PBE predicts that InAlP₂ (P3m1, trigonal) ((0001) plane strained biaxially by -0.5%) has a lowest optical phonon at the zone centre (negative if imaginary) of 46.90 cm⁻¹ and a mean electronic relative permittivity of 9.268.

r2SCAN+rVV10 predicts that silicon carbide (P6̄m2, hexagonal) ((0001) plane strained biaxially by +2.4%) has an electron effective mass of 0.40 electron masses. In the lab, unstrained SiC (α, P63mc) shows an electron mass of 0.6 m_e (averaged effective mass).

PBE predicts that TaWC₂ (P4/mmm, tetragonal) has a density of states within about 0.2 eV of the Fermi level of 0.394 states/eV per atom and a mean Fermi velocity of 8.497 10⁵ m/s.

HSE06 predicts that Ga₂PAs (P4̄m2, tetragonal) (in the unit cell of In₂PAs) has a calculated smallest direct gap of 0.225 eV. Experiment gives GaP0.5As0.5 (alloy, F-43m) a smallest direct gap of 2.04 eV (polycrystal, 1e+17 carriers per cm³, 300 K, electroreflectance).

r²SCAN predicts that Sr₂ZrTiO₆ (P4/mmm, tetragonal) has a volume of 13 Å³ per atom.

PET-OMat-S (machine-learned potential) predicts that VWS₄ (P2₁/c, monoclinic) (under an applied pressure of 5 GPa) has a volume of 17 Å³ per atom.

PBE predicts that NiSi (P63/mmc) (started as NiAs type) has a volume of 13 Å³ per atom. When NiSi (Pnma) is measured, the volume is 12.15 Å³/atom (diffraction).

PBE+rVV10L predicts that ZnGeAs2 (P-4m2) has a formation energy of -0.1 eV per atom. Experimentally, ZnGeAs2 (I-42d) has a formation enthalpy of -73.2 kJ/mol.

LDA predicts that Pd₃As (I4̄, tetragonal) (in the unit cell of Pd₃P) has a density of states within about 0.4 eV of the Fermi level of 0.386 states/eV per atom.

GLLB-SC gives Ga₃AlN₄ (Cm, monoclinic) ((001) plane strained biaxially by +3%) a calculated band gap of 2.9 eV. Measurements on Al0.25Ga0.75N (alloy) find an optical gap of 4.2 eV (film, nanostructure, 10 K, approximate absorption edge, waveguide layer in GaN quantum dot heterostructure, photoluminescence excitation).

PBEsol+D3 gives Sn₂Ge₅Si (P3m1, trigonal) a formation energy of 0.1 eV per atom.

SevenNet-0 (machine-learned potential) gives Zn₂SnGeO₆ (R3, rhombohedral) ((101̄0) plane strained biaxially by +1.5%) an energy relative to the unstrained cell of 4.249 meV/atom and a mean in-plane stress, positive in tension of 4.134 GPa.

GFN1-xTB (tight binding) gives rock-salt PbSe (Fm-3m) a volume of 26 Å³ per atom. In the lab, it shows a volume of 28.71 Å³/atom (diffraction).

r²SCAN gives TiNiCd (P6̄2m, hexagonal) a formation energy of -0.1 eV per atom.

PBEsol gives KLaRu₂O₆ (Amm2, orthorhombic) ((001) plane strained biaxially by +1.2%) a lowest optical phonon at the zone centre (negative if imaginary) of 106.5 cm⁻¹.

PBEsol predicts that nickel cobalt sulfide (Fd3̄m, cubic) ((001) plane strained biaxially by +1.5%) has a density of 5.122 g/cm³, a mean distance to the nearest neighbour of 2.171 Å, a shortest distance from Ni to its first shell of neighbours of 2.153 Å, a longest distance from Ni to its first shell of neighbours of 2.153 Å and a strain normal to the (001) plane of -1.327 %.

PBEsol predicts that scandium aluminate (Cm, monoclinic) ((100) plane strained biaxially by -1.5%) has a volume of 11 Å³ per atom. When unstrained ScAlO3 (Pnma) is measured, the volume is 9.30 Å³/atom (293 K, diffraction).

GLLB-SC predicts that In₂PAs (Pmn2₁, orthorhombic) (applied [010]–[001] shear of +0.75%) has a calculated smallest direct gap of 0.600 eV.

HSE06 gives PrBi2O4I (P4/mmm) (+1% uniaxial strain along [100]) a magnetic moment of 0.2 μB per atom.

PBE gives BaTiGe (P4/nmm, tetragonal) a volume of 32 Å³ per atom.

PBE gives TiSiC₂ (P6₃mc, hexagonal) (under uniaxial strain of -3% in the [0001] direction) a lattice constant a of 3.214 Å, a lattice constant c of 10.40 Å, a density of 3.569 g/cm³, a mean distance to the nearest neighbour of 1.923 Å, a shortest distance from Ti to its first shell of neighbours of 1.996 Å and a longest distance from Ti to its first shell of neighbours of 2.039 Å.

r²SCAN predicts that SrFeSO₂ (P4/mmm, tetragonal) has a magnetic moment of 0.8 μB per atom.

PBE gives Mo₄Se₅Te₃ (P3m1, trigonal) (remark: doubtful: the gap is so narrow that the bands may be inverted) a hole mass (harmonic mean over directions) of 1.234 m_e.

r²SCAN predicts that δ-titanium nitride ((110) plane strained biaxially by -0.75%) has a density of states within about 0.2 eV of the Fermi level of 0.399 states/eV per atom and a mean Fermi velocity of 7.475 10⁵ m/s.